First-principles data

| compound | symmetry | functional | remark | incompressibility [GPa] | observed |
|---|---|---|---|---|---|
| intermetallic Sc₂MoAl₃ | R-3m, no. 166 | DFT-PBEsol | - | 111 | - |
| vanadium iron zinc nitride (VFe₂ZnN) | P4/mmm, no. 123 | MACE-MPA-0 (machine-learned potential) | not the ground state | 183 | - |
| strontium palladium hydride (Sr₂PdH₄) | I4/mmm, no. 139 | PET-MAD-S 1.6 (machine-learned potential) | - | 38 | - |
| CNNbTa | Pmma, no. 51 | PET-OMat-S (machine-learned potential) | - | 312 | - |
| intermetallic VFe₄Pd | F-43m, no. 216 | DFT-PBEsol | doubtful | 203 | - |
| Pb₂SSeSn₂Te₂ | P2/m, no. 10 | PET-OMat-S (machine-learned potential) | - | 43 | - |
| intermetallic Y₂PtZn | Amm2, no. 38 | PET-OMAD-S (machine-learned potential) | - | 80 | - |
| Cu3GeN | Pm-3m | DFT-PBEsol | - | 144 | - |
| Na2LiAg2AuC6 | C2 | DFT-PBEsol | - | 34 | - |
| intermetallic Mg₃PtAu₂ | P4/mmm, no. 123 | MACE-MPA-0 (machine-learned potential) | - | 83 | - |
| In2BiS | R-3m | DFT-HSE06 | doubtful: it relaxed to a cell whose proportions differ from the given one's by over 8% | 54 | - |
| B4AsP3 | Cm | DFT-PBEsol | - | 162 | - |
| magnesium titanate | Cmc2₁, no. 36 | rigid-ion Morse (force field) | - | 180 | MgTiO3 (R-3): bulk modulus = 161 GPa (single crystal, high-pressure single-crystal X-ray diffraction) |
| lithium silver indium oxide (LiAg₂In₃O₆) | C2/m, no. 12 | DFT-PBEsol | - | 114 | - |
| Ge₄PbS₂SnTe₄ | Cm, no. 8 | DFT-r2SCAN | - | 31 | - |
| intermetallic RuRh₄Ga₅ | P4/mmm, no. 123 | SevenNet-0 (machine-learned potential) | - | 187 | - |
| CMg₂NV₄ | P-3m1, no. 164 | DFT-PBEsol | - | 130 | - |
| calcium zinc oxide (CaZn₃O₄) | R-3m, no. 166 | DFT-PBEsol | - | 165 | - |
| As₅B₃GaIn | Cm, no. 8 | PET-MAD-S 1.6 (machine-learned potential) | - | 96 | - |
| Cu3Al | I4/mmm | PET-OMAD-S (machine-learned potential) | - | 136 | - |
| lanthanum scandium indium telluride (La₂ScIn₃Te₆) | Cm, no. 8 | DFT-PBEsol | - | 31 | - |
| intermetallic ZrIr₂Ga | P4/mmm, no. 123 | MACE-MPA-0 (machine-learned potential) | - | 202 | - |
| molybdenum hafnium carbide (MoHf₂C₃) | P3m1, no. 156 | DFT-HSE06 | - | 191 | - |
| magnesium thallium bismuth chloride (MgTlBiCl₆) | P312, no. 149 | DFT (LDA) | doubtful: it relaxed to a cell whose proportions differ from the given one's by over 8% | 24 | - |